crystal	symmetry	system	theory	volume [Å³ per atom]	measured
WAs	I41md	-	DFT-PBE	16.8	-
Ca₃Mn₂O₈	R3̄m	-	DFT-r2SCAN	12.4	-
ZnSnO₂	Pm	+1.5% biaxial strain parallel to (001)	SevenNet-0 (machine-learned potential)	16.0	-
4H-SiC	P6₃mc	under an applied pressure of 7.5 GPa	DFT-PBEsol	10.0	SiC (24-layer polytype, R3m) at ambient pressure: volume 10.37 Å³/atom (diffraction)
Mo₄S₃Se₂Te₃	P3m1	-	PBE+D3(BJ)	20.3	-
hexagonal-diamond Ge	P63/mmc	-2.4% biaxial strain in the (0001) plane	Tersoff (force field)	21.8	unstrained Ge (Fd-3m): volume 22.63 Å³/atom (298 K, diffraction)
AlGa₃N₄	Pm	-	GFN1-xTB (tight binding)	12.8	-
Al₈O₈TeSe₃	C2/m	under an applied pressure of 5 GPa	DFT-PBEsol	14.8	-
Zn₂PCl	P3m1	+1% biaxial strain parallel to (0001)	SevenNet-l3i5+D3(BJ) (machine-learned potential)	22.8	-
SnO2	P42/nmc	-	DFT-PBE	11.9	SnO2 (P42/mnm): volume 11.91 Å³/atom (diffraction)
Au₄O₃S₃	C2	+3% biaxial strain parallel to (001)	DFT (LDA)	16.8	-
RuCo3NiSi10	Cm	at 4 GPa	DFT-PBEsol	12.7	-
YAl3In2N6	P3m1	-	DFT-r2SCAN	10.8	-
AgBiPCl	Pm	at 1.5 GPa	PET-OMat-S (machine-learned potential)	23.1	-
NbMoN₂	P3̄m1	+0.8% biaxial strain parallel to (0001)	PET-OMat-S (machine-learned potential)	10.7	-
WC-type NbN	P6̄m2	-0.75% biaxial strain parallel to (112̄0)	DFT-PBE	10.8	unstrained NbN (P-6m2): volume 10.44 Å³/atom (diffraction)
Ba2Ag2PBi	P-6m2	-1.5% biaxial strain in the (11-20) plane	DFT-PBEsol	28.1	-
SnSi3	R3m	-	SevenNet-0 (machine-learned potential)	23.5	-
SnSSe	C2/m	-	PBE+D3(BJ)	24.2	-
Cu₃S₂Se	P6̄m2	under uniaxial strain of +2.4% in the [0001] direction	SevenNet-l3i5 (machine-learned potential)	18.4	-
Ba2ZrTaO6	P4/mmm	-	DFT-PBE	14.6	-
NbVC₂	R3̄m	-	DFT-PBE	10.2	-
PbSnBr₂I₂	R3m	-	rev-vdW-DF2	38.1	-
Li2SrNb2O7	I4/mmm	-1% biaxial strain in the (001) plane	DFT-PBEsol	11.6	unstrained Li2SrNb2O7 (I4/mmm): volume 11.76 Å³/atom (diffraction)